Task: estimate the PET-OMAD-S (machine-learned potential) result for monoclinic AlIn$_3$P$_2$As$_2$(010) surface (Cm) (10.4 Å slab).
Answer: surface energy 0.64 J/m²

Task: estimate the WC result for orthorhombic Li$_2$GeO$_3$(100) surface (Cmc2$_1$) (14.4 Å slab) (remark: doubtful: it includes the strain energy of another functional's geometry).
Answer: surface energy 0.68 J/m²

Task: estimate the PBE+D4 result for tetragonal Bi$_2$O$_2$Te(101) surface (I4/mmm) (11.4 Å slab) (remark: doubtful: it includes the strain energy of another functional's geometry).
Answer: surface energy 0.74 J/m²

Task: estimate the LDA result for monoclinic AlIn$_6$(100) surface (C2/m) (11.7 Å slab) (remark: doubtful: it includes the strain energy of another functional's geometry).
Answer: surface energy 0.50 J/m²

Q: What does PET-OMat-S (machine-learned potential) give for hexagonal LaCl$_3$(0001) surface (P6$_3$/m) (4.3 Å slab)?
A: The surface energy is 0.07 J/m².

Task: estimate the MACE-MPA-0 (machine-learned potential) result for orthorhombic TaNaO$_3$(001) surface (Pnma) (10.9 Å slab).
Answer: surface energy 0.96 J/m²

Task: estimate the SevenNet-0 (machine-learned potential) result for NiAs-type CuSn(10-10) surface (P6$_3$/mmc) (10.9 Å slab).
Answer: surface energy 0.53 J/m²

Task: estimate the LDA result for rhombohedral Al$_2$CS(11-20) surface (R3m) (13.8 Å slab) (remark: doubtful: it includes the strain energy of another functional's geometry).
Answer: surface energy 1.36 J/m²

Q: What does PBEsol give for tetragonal Al$_5$PAs$_4$(100) surface (I-4) (4.5 Å slab)?
A: The surface energy is 1.00 J/m².

In experiments on Pt (Fm-3m), the mean surface energy is 2.49 J/m² (by extrapolating the liquid's surface tension to 0 K).
Task: estimate the PET-OMAD-S (machine-learned potential) result for the (001) surface of Pt (Fm-3m) (9.9 Å film).
Answer: surface energy 2.06 J/m²

Task: estimate the PBEsol result for orthorhombic NiCoGeSi(010) surface (Pmc2$_1$) (11.6 Å slab).
Answer: surface energy 2.22 J/m²

Q: What does PBEsol give for the (100) surface of ScBS3 (I-4m2) (3.4 Å film)?
A: The surface energy is 0.51 J/m².

Measurements on TiO2 (rutile, P42/mnm) find a mean surface energy of 2.2 J/m² (surface enthalpy).
Task: estimate the LDA result for TiO$_2$-II(001) surface (Pbcn) (12.2 Å slab).
Answer: surface energy 1.55 J/m²

Q: What does LDA give for hexagonal InCuS$_2$(11-20) surface (P6$_3$/mmc) (5.9 Å slab) (remark: doubtful: it includes the strain energy of another functional's geometry)?
A: The surface energy is 0.54 J/m².

Task: estimate the PET-OMAD-S (machine-learned potential) result for the (10-10) surface of Hf2CN (R-3m) (3.7 Å film).
Answer: surface energy 3.04 J/m²

Q: What does LDA give for orthorhombic BiZn(010) surface (Pbca) (7.9 Å slab)?
A: The surface energy is 0.25 J/m².